Sc3As in Pnma
functional: DFT (r2SCAN)
resistivity times mean free path along worst axis: 95.3 ×10⁻¹⁶ Ω m²

MnGa2Se4 in P-42m
functional: hybrid DFT (HSE06)
computed band gap: 1.84 eV
expt.: MnGa2Se4 (I-4): band gap = 2.5 eV (single crystal, 298 K, optical absorption edge)